Simulation summary

Al2K2S3Te in C2, #5 / PBEsol (remark: without LO-TO splitting) / highest phonon wavenumber at q = 0 (without LO–TO splitting): 441 cm⁻¹
ZrV2S4 in Cm / MACE-MPA-0 (machine-learned potential) (remark: without LO-TO splitting) / highest phonon wavenumber at q = 0 (without LO–TO splitting): 359 cm⁻¹
OsO2F4 in P61, #169, under biaxial strain of +1.5% in the (0001) plane / r2SCAN+D3(BJ) (remark: without LO-TO splitting) / highest phonon wavenumber at q = 0 (without LO–TO splitting): 1020 cm⁻¹
NaH2I in P21/m, #11 / LDA (remark: without LO-TO splitting) / highest phonon wavenumber at q = 0 (without LO–TO splitting): 3960 cm⁻¹
Ta2LaGe2 in I4/mmm, #139 / PET-OMAD-S (machine-learned potential) (remark: without LO-TO splitting) / highest phonon wavenumber at q = 0 (without LO–TO splitting): 216 cm⁻¹
CsNaLiSb in P21/m / PBEsol (remark: without LO-TO splitting) / highest phonon wavenumber at q = 0 (without LO–TO splitting): 472 cm⁻¹
Co2Pd4Ni3 in C2/m / PET-OMat-S (machine-learned potential) (remark: without LO-TO splitting) / highest phonon wavenumber at q = 0 (without LO–TO splitting): 250 cm⁻¹
Hg2MgTe3 in I4/mmm / PBEsol (remark: without LO-TO splitting) / highest phonon wavenumber at q = 0 (without LO–TO splitting): 172 cm⁻¹
TlBa2PCl2 in P-6m2, #187, -0.75% uniaxial deformation along [1-100] / MACE-MPA-0 (machine-learned potential) (remark: without LO-TO splitting) / highest phonon wavenumber at q = 0 (without LO–TO splitting): 237 cm⁻¹
Al4Li3La2Mg in P-4m2, #115 / PET-OMAD-S (machine-learned potential) (remark: without LO-TO splitting) / highest phonon wavenumber at q = 0 (without LO–TO splitting): 447 cm⁻¹
ZnMnPbF6 in P312, #149 / MACE-MPA-0 (machine-learned potential) (remark: without LO-TO splitting) / highest phonon wavenumber at q = 0 (without LO–TO splitting): 399 cm⁻¹
ZnFe6Si in R-3m, #166 / PET-OMat-S (machine-learned potential) (remark: without LO-TO splitting) / highest phonon wavenumber at q = 0 (without LO–TO splitting): 342 cm⁻¹
NaKRbP in P63mc, #186 / PBEsol (remark: without LO-TO splitting) / highest phonon wavenumber at q = 0 (without LO–TO splitting): 176 cm⁻¹
La4GeAsTe2 in P2/m, #10 / PET-MAD-S 1.6 (machine-learned potential) (remark: without LO-TO splitting) / highest phonon wavenumber at q = 0 (without LO–TO splitting): 149 cm⁻¹
MoW4Ta5 in P4/mmm, #123 / PBEsol (remark: without LO-TO splitting) / highest phonon wavenumber at q = 0 (without LO–TO splitting): 231 cm⁻¹
In4AuNi2 in R-3m, #166 / r2SCAN (remark: without LO-TO splitting) / highest phonon wavenumber at q = 0 (without LO–TO splitting): 188 cm⁻¹
PdSrAs2O6 in R3m, #160 / PBEsol (remark: without LO-TO splitting) / highest phonon wavenumber at q = 0 (without LO–TO splitting): 730 cm⁻¹
Pt6Fe5Mn in Cmmm, #65 / r2SCAN (remark: not the ground state; without LO-TO splitting) / highest phonon wavenumber at q = 0 (without LO–TO splitting): 261 cm⁻¹
AlTlPAs in Pmm2, #25 / MACE-MPA-0 (machine-learned potential) (remark: without LO-TO splitting) / highest phonon wavenumber at q = 0 (without LO–TO splitting): 367 cm⁻¹
In2NaI3 in Immm, #71 / SevenNet-0 (machine-learned potential) (remark: without LO-TO splitting) / highest phonon wavenumber at q = 0 (without LO–TO splitting): 123 cm⁻¹
Pb6CoLa in P4/mmm, #123 / PBEsol (remark: without LO-TO splitting) / highest phonon wavenumber at q = 0 (without LO–TO splitting): 135 cm⁻¹
CBr4N2S3 in Pna21, #33, external pressure of 1 GPa / r2SCAN+D3(BJ) (remark: without LO-TO splitting) / highest phonon wavenumber at q = 0 (without LO–TO splitting): 1342 cm⁻¹
B1 TaC, under biaxial strain of +1.6% in the (001) plane / r2SCAN (remark: without LO-TO splitting) / highest phonon wavenumber at q = 0 (without LO–TO splitting): 546 cm⁻¹
WTa2N3 in P-6, #174 / PET-OMat-S (machine-learned potential) (remark: without LO-TO splitting) / highest phonon wavenumber at q = 0 (without LO–TO splitting): 662 cm⁻¹
Mg4La2PtCd in Amm2 / PET-OMAD-S (machine-learned potential) (remark: without LO-TO splitting) / highest phonon wavenumber at q = 0 (without LO–TO splitting): 269 cm⁻¹
MoZnO4 in I41/a, #88 / PET-MAD-S 1.6 (machine-learned potential) (remark: without LO-TO splitting) / highest phonon wavenumber at q = 0 (without LO–TO splitting): 863 cm⁻¹ [experiment: MoZnO4 (P2/c): highest zone-centre phonon 878 cm⁻¹ (powder, FT-Raman)]
WNb6Si in Pm-3, #200 / HSE06 (remark: without LO-TO splitting) / highest phonon wavenumber at q = 0 (without LO–TO splitting): 261 cm⁻¹
CuFeZr3 in Fmmm, #69 / EAM (force field) (remark: without LO-TO splitting) / highest phonon wavenumber at q = 0 (without LO–TO splitting): 309 cm⁻¹
ZrV3O8 in Cm / MACE-MPA-0 (machine-learned potential) (remark: without LO-TO splitting) / highest phonon wavenumber at q = 0 (without LO–TO splitting): 838 cm⁻¹
Rh5RuMoTa in Pmm2, #25 / SevenNet-0 (machine-learned potential) (remark: without LO-TO splitting) / highest phonon wavenumber at q = 0 (without LO–TO splitting): 165 cm⁻¹
AuAlSe2 in R-3m / rev-vdW-DF2 (remark: without LO-TO splitting) / highest phonon wavenumber at q = 0 (without LO–TO splitting): 367 cm⁻¹
MoWO6 in P4mm / PBEsol (remark: without LO-TO splitting) / highest phonon wavenumber at q = 0 (without LO–TO splitting): 1009 cm⁻¹